DFT results

Cr5CoGa3 (P4/nmm) / PBEsol+DMFT at 600 K with a fixed double counting / magnetic ions' share of the states at the poorer edge of the gap by DMFT, taken as 0 if there is no gap or a wide band sets it: 0.00 %
Hf2WO7 (No. 4) / r2SCAN+rVV10 / volume: 12 Å³ per atom
Ni2HfO5 (No. 55) / r2SCAN+U / formation energy: -2.0 eV per atom
Co5AlSi2 (Pbam), (010) surface / r2SCAN / surface energy: 2.2 J/m²
Hf2Ti3C4 (No. 12) / r2SCAN / density: 8.26 g/cm³ / energy above competing phases: 51 meV/atom / cohesive energy: 7.30 eV/atom / states at Fermi level: 0.25 per eV per atom
CuAl3O6 (No. 155) / r2SCAN / largest atomic moment: 0.97 μB / magnetisation: 0.00 T / lead of parallel spins over the best other order: -127 meV per magnetic atom
Al2NbO5 (No. 14) / r2SCAN / formation energy: -3.0 eV per atom
ZrMnSn (No. 129) / r2SCAN / largest atomic moment: 3.84 μB / magnetisation: 0.67 T / size of the spin polarisation at Fermi level: 17 % / lead of parallel spins over the best other order: 8.6 meV per magnetic atom
scrutinyite-type tin(IV) oxide, spin-unpolarized / r2SCAN+rVV10 / calculated band gap: 2.1 eV [experimental value: SnO2 (Pbcn): band gap 3.74 eV (film, optical transmission)]
Ti3SiO8 (No. 14) / r2SCAN+U / calculated least direct gap: 2.22 eV
LiSrLaAs2 (No. 186) / HSE06 / calculated least direct gap: 1.81 eV
Bi2SnO6 (P-1) / r2SCAN / shear modulus: 54 GPa / Young's modulus: 137 GPa
TiSnWO7 (No. 14) / r2SCAN+rVV10 / formation energy: -2.5 eV per atom
Na2InBi (No. 225) / r2SCAN+rVV10 / volume: 27 Å³ per atom
GaTiPN4 (No. 82) / HSE06 / calculated least direct gap: 3.65 eV / calculated band gap with spin-orbit coupling: 3.39 eV
GaBN2 (No. 122) / r2SCAN / volume: 8 Å³ per atom